Calculations on matlockite-type CaFBr with DFT-PBEsol yield an εs of 9.

Calculations on Ba2LaSbO6 [R-3] with DFT-PBEsol yield an εs of 24. Measurements on it find a static permittivity of 15.8 (polycrystal, resonant modes of a filled microwave cavity).